First-principles data

PBE+U gives FeAlRh2O6 (P-6m2) a formation energy from the elements of -1.69 eV per atom.
PBE gives Pd9Al (Cmmm) an atomic volume of 15.1 Å³/atom.
r2SCAN predicts that Lu3InS6 (Fdd2) has a calculated band gap of 1.83 eV.
r2SCAN predicts that ScCoAs (Pnma) (no spin) has a ρ of 6.68 g/cm3, a cohesion energy of 4.76 eV per atom and an electronic density of states at the Fermi level N(EF) of 0.87 per eV per atom.
r2SCAN predicts that CaFe2S4 (C2/c) has a formation energy from the elements of -1.05 eV per atom.
r2SCAN+rVV10 gives antiperovskite K3OBr a ρ of 2.59 g/cm3, an energy relative to competing phases of 3 meV/atom and a cohesion energy of 2.94 eV per atom.
r2SCAN gives Ca2Hf3Ta2O13 (P1) a ρ of 8.55 g/cm3, an energy relative to competing phases of 36 meV/atom and a cohesion energy of 7.31 eV per atom.
When TlBr (Pm-3m) is measured, the band gap is 2.68 eV. HSE06 gives TlBr (R-3) a calculated band gap of 2.94 eV.
r2SCAN predicts that YIrBe (Pnma) has a total magnetic moment per atom of 0.00 μ_B/atom.
HSE06 gives Ba3Hf3O6(BO3)2 (P-62m) a calculated band gap of 5.30 eV.
r2SCAN+U, with Eu²⁺ and U = 5 eV predicts that Eu(OH)Cl (P3m1) has a r2SCAN+U energy of the lowest unoccupied 4f state of 13.2 eV and an energy position of the topmost occupied 4f state from r²SCAN+U of 2.7 eV.
r2SCAN gives PrPt3In5 (Amm2) a ρ of 11.18 g/cm3, an energy relative to competing phases of 101 meV/atom and an electronic density of states at the Fermi level N(EF) of 0.53 per eV per atom.
r2SCAN gives Ni3Tl2S2 (P6_3mc) an atomic volume of 20.4 Å³/atom.
In experiments on ZnIn2S4 (R3m), the volume is 22.65 Å³/atom (diffraction). r2SCAN+rVV10 gives ZIS (ZnIn2S4) (C222_1) (spin-paired calculation) an atomic volume of 24.1 Å³/atom.
r2SCAN+rVV10 predicts that NaCaBi (Pnma) has a formation energy from the elements of -0.84 eV per atom.
r2SCAN predicts that Na4Mn4P3N (Pmmn) has an atomic volume of 17.8 Å³/atom.
r2SCAN+rVV10 predicts that BaPtHg (P6_3/mmc) has a bulk elastic modulus of 56 GPa.
Experiment gives BiSCl (Pnma) a band gap of 1.89 eV (experimental value quoted from Springer Materials). HSE06 gives demicheleite-(Cl) (BiSCl) (Pnma) a calculated band gap of 2.55 eV.
r2SCAN predicts that MoTeO6 (R-3) has a ρ of 5.50 g/cm3, an energy relative to competing phases of 56 meV/atom and a cohesion energy of 4.56 eV per atom.
r2SCAN predicts that RbKS (Pnma) has an atomic volume of 32.5 Å³/atom.
r2SCAN+rVV10 gives bismuth tellurochloride (BiTeCl) (P4/nmm) a ρ of 7.60 g/cm3, an energy relative to competing phases of 139 meV/atom and a cohesion energy of 2.70 eV per atom.
PBE gives AgBiO3 (R-3) a formation energy from the elements of -0.56 eV per atom.
PBE gives Na3As-type rubidium arsenide (P6_3/mmc) (spin-paired calculation) a ρ of 3.06 g/cm3, a cohesion energy of 1.59 eV per atom and an electronic density of states at the Fermi level N(EF) of 0.06 per eV per atom.
r2SCAN+rVV10 gives Rb2Tl2Al3F13 (C2/m) a formation energy from the elements of -3.37 eV per atom.